- film of WC-type ZrTe (10-10) on tetragonal TiAl3 (001): r2SCAN+rVV10 work of separation 1.99 J/m², shortest distance across 2.84 Å, contact potential 0.27 eV
- film of trigonal La2O2S (0001) on tetragonal Y2Ge2O7 (100): r2SCAN+rVV10 work of separation 1.44 J/m², shortest distance across 1.74 Å, interface dipole -0.09 eV
- H as an interstitial at the interface of SiO2 on Si(001), abrupt model, 1.69×10¹⁴ per cm²: HSE06 hybrid DFT (remark: another sort of site lies lower; a nearly equal site gives another shift; energies inside the oxide are probably several eV too high; an idealized interface; this method failed its lab check) energy relative to the main interface site (as an interstitial, in the interior of Si) 0.15 eV, energy relative to the main interface site (as an interstitial, in the interface) 0.00 eV, energy relative to the main interface site (in place of O, in the interface) -0.65 eV, energy relative to the main interface site (as an interstitial, in the interior of SiO2) 0.65 eV
- film of cubic ZrRu (110) on trigonal ZrSe2 (0001): r2SCAN+rVV10 shortest distance across 2.46 Å, interface dipole -1.01 eV
- orthorhombic BaSiO3 (001) on hexagonal MoS2 (0001): r2SCAN+rVV10 with HSE06 band edges valence offset (film less substrate) -1.20 eV, conduction offset (film less substrate) 3.81 eV
- amorphous-SiO2/mostly crystalline HfO2 interface with an oxide layer of Ba and La in a 50:50 ratio: r2SCAN with HSE06's opening (remark: a learned potential made the glass) calculated slab gap 4.833 eV
- Pm-3m TmAu(110) on Ia-3 Lu2O3(110): r2SCAN+rVV10 with HSE06 band edges (remark: this method failed a lab check: a barrier's change between two metals on one substrate; 4f levels left out) electron barrier 1.04 eV, hole barrier 4.68 eV
- film of SiO2 (001) (I-42d) (distorted by relaxation) on bcc Ta (100): r2SCAN+rVV10 (remark: this method missed its lab check) static permittivity of the film along the normal 3.92
- GaSe (No. 187): r2SCAN meta-GGA (remark: a coarse k-mesh leaves it low) electronic permittivity 7.3; vs expt.: electronic permittivity = 7.45 (in the basal plane, infrared channel spectra)
- film of trigonal CaCd2As2 (0001) on trigonal HfS2 (0001): r2SCAN+rVV10 work of separation 0.59 J/m², shortest distance across 2.80 Å, interface dipole -1.61 eV
- largely disordered Ni3Sr in contact with amorphous Al2O3, interfacial oxygen 7 nm⁻²: r2SCAN with HSE06 band edges (remark: a learned potential made the glass; doubtful) hole barrier 4.668 eV
- bilayer ZrSiTe: r2SCAN+rVV10 normal stiffness 38.8 GPa/nm, shear stiffness 38.2 GPa/nm, gap between the layers' outermost nuclei 2.960 Å
- Fe (110)/TiO2 (110) (brookite structure): r2SCAN+rVV10 (remark: this method failed a lab check: a work of adhesion's change between two substrates) work of separation 1.65 J/m², work of adhesion (at most twice the metal's surface energy) 1.65 J/m², contact angle 115 degrees
- film of hexagonal C (0001) on trigonal Te (10-10): r2SCAN+rVV10 (remark: this method failed a lab check: work of separation) work of separation 0.25 J/m²
- I4/m Ta4N5(001) on P63/mmc Hf2S(10-12): r2SCAN+rVV10 work of separation 3.05 J/m², shortest distance across 2.25 Å, contact potential -1.12 eV
- Co3Sr in contact with amorphous Al2O3: r2SCAN meta-GGA (remark: a learned potential made the glass; this method failed a lab check: effective work function on HfO₂) effective work function 3.271 eV
- CdZnTe2 (001) covered by Nb3Au2: r2SCAN meta-GGA interface energy 0.89 J/m²
- CuAu (101)/HfO2 (111) (baddeleyite structure): r2SCAN+rVV10 with HSE06 band edges electron barrier 2.07 eV
- Co(0001) on SrO-ended SrTiO3(001) (cubic perovskite structure): r2SCAN+rVV10 (remark: this method failed a lab check: a work of adhesion's change between two substrates) work of separation 0.98 J/m², work of adhesion (at most twice the metal's surface energy) 0.98 J/m², contact angle 128 degrees
- Bi(0001) on SrMoO4(112) (scheelite structure): r2SCAN+rVV10 spacing 1.87 Å
- Al on 4H-SiC(000-1): r2SCAN with HSE06 band edges (remark: this method failed its lab check) electron barrier 2.11 eV, hole barrier 1.03 eV; vs expt.: Al on SiC: Schottky barrier for electrons = 1.3 eV (300 K, n-type, highest reported value); Al on SiC (6H): Schottky barrier for holes = 1.45 eV (p-type, C-V)
- crystalline HfSc in contact with amorphous HfSiO4, interfacial oxygen 7 nm⁻²: r2SCAN meta-GGA (remark: a learned potential made the glass; this method failed its lab check) effective work function 3.694 eV
- Ge (111) covered by ScSi: r2SCAN with HSE06 band edges electron barrier 0.37 eV, hole barrier 0.28 eV
- I41/amd LuVO4(100) on Fm-3m HfO2(111): r2SCAN+rVV10 with HSE06 band edges valence offset (film less substrate) -0.39 eV, conduction offset (film less substrate) -1.40 eV